Bi4Ge3O12 (space group #220), geometry optimized with r2SCAN by G0W0@r²SCAN => calculated direct band gap 5.66 eV; vs experiment: band gap = 4.1 eV (eulytite, 298 K, approximate value)
MgIn2S4 (space group #74), geometry optimized with r2SCAN by DD-r²SCANH with spin-orbit coupling => calculated direct band gap 2.44 eV
HgCl (space group #139), lattice parameters and atomic positions from r2SCAN+rVV10 by DD-r²SCANH with spin-orbit coupling => calculated direct band gap 4.62 eV
RbPb2Br5 (space group I4/mcm) by r²SCANh => calculated direct band gap 4.16 eV; vs experiment: optical gap = 3.47 eV (polarized optical absorption edge)
titanite-type CaSi2O5 by vdW-DF2 => calculated direct band gap 4.81 eV
Rb5Li6B11O22 (space group C2), on the r2SCAN structure by G0W0@HSE06 => calculated direct band gap 8.35 eV
alamosite (PbSiO3) by optB86b-vdW => calculated direct band gap 3.11 eV
K4Nb2S11 (space group Pca21) by r²SCAN0 => calculated direct band gap 3.21 eV
defect chalcopyrite HgIn2Te4, lattice parameters and atomic positions from r2SCAN+rVV10 by G0W0@r²SCAN => calculated direct band gap 1.45 eV; vs experiment: band gap = 0.86 eV (defect chalcopyrite (uncertain), 298 K)
RbCuZrSe3 (space group Cmcm), on the r2SCAN+rVV10 structure by HISS => calculated direct band gap 1.32 eV; vs experiment: band gap = 0.95 eV (diffuse reflectance)
ilmenite FeTiO3 (space group #148), lattice parameters and atomic positions from r2SCAN+U by G0W0@HSE06 => calculated direct band gap 2.56 eV
SrBi2Nb2O9 (space group #36), geometry optimized with r2SCAN by r²SCAN0 => calculated direct band gap 4.65 eV; vs experiment: band gap = 3.43 eV (orthorhombic)
cotunnite-type PbBr2 (space group #62) by PBEsol => calculated direct band gap 3.15 eV; vs experiment: band gap = 4.1 eV (8 K, two-photon excitation spectroscopy)
Zn3P2S8 (space group #118), geometry optimized with r2SCAN by LC-ωPBE => calculated direct band gap 8.65 eV; vs experiment: band gap = 3.12 eV (optical)
K2SiO3 (space group #14) by r²SCAN0 => calculated direct band gap 6.67 eV
tausonite (SrTiO3) by RPBE => calculated direct band gap 2.19 eV; vs experiment: smallest direct gap = 3.75 eV (cubic perovskite, Γ-Γ)
orthorhombic perovskite TbScO3, geometry optimized with r2SCAN by mTASK (remark: 4f levels left out) => calculated direct band gap 6.09 eV; vs experiment: TbScO3 (Pnma): band gap = 5.61 eV (film, ellipsometry)
PbO-type FeTe by PBE0 => calculated direct band gap 2.94 eV
rock-salt CaSe, lattice parameters and atomic positions from r2SCAN+rVV10 by an optimally tuned hybrid with spin-orbit coupling => calculated direct band gap 4.77 eV; vs experiment: smallest direct gap = 4.9 eV (NaCl structure, 2 K, at X)
monoclinic NiP2 (space group C2/c), on the r2SCAN structure by TASK => calculated direct band gap 0.70 eV; vs experiment: optical gap = 0.73 eV (298 K)
rock-salt CrN, geometry optimized with r2SCAN by HSE06 => calculated direct band gap 1.87 eV
spinel CdFe2O4 (space group #227) by PBE+D3 => calculated direct band gap 0.52 eV; vs experiment: CdFe2O4 (alloy, Fd-3m): smallest direct gap = 2.1 eV (film, 130 nm, optical absorption)
InCl3 (space group #12) by RPBE => calculated direct band gap 3.53 eV
K3Nb2AsSe11 (space group #9), lattice parameters and atomic positions from r2SCAN+rVV10 by DD-r²SCANH with spin-orbit coupling => calculated direct band gap 2.20 eV
CsTbCdSe3 (space group Cmcm), on the r2SCAN+rVV10 structure by G0W0@PBE (remark: 4f levels left out) => calculated direct band gap 3.40 eV; vs experiment: band gap = 2.6 eV (single crystal, (001) face)
cubic SiP2O7 (space group #205) by optB86b-vdW => calculated direct band gap 5.66 eV
ferroelectric Sn2P2S6 by HSE06 (remark: it relaxed far from the starting structure) => calculated direct band gap 2.99 eV
BeAl2O4 (space group #62), geometry optimized with r2SCAN by evGW0 => calculated direct band gap 10.30 eV; vs experiment: band gap = 9.0 eV (single crystal, 300 K, estimate from VUV reflection and luminescence excitation spectra)
GdFe3(BO3)4 (space group #155), lattice parameters and atomic positions from r2SCAN+U by LC-ωPBE => calculated direct band gap 9.26 eV
trigonal Cs3Bi2Br9 by HSE06 => calculated direct band gap 3.33 eV; vs experiment: band gap = 2.56 eV (undoped)
GdAlO3 perovskite (space group #62) by HSEsol => calculated direct band gap 6.87 eV; vs experiment: optical gap = 7.08 eV (host exciton energy)
K3B6O10Br (space group #160), geometry optimized with r2SCAN by r²SCAN0 => calculated direct band gap 7.69 eV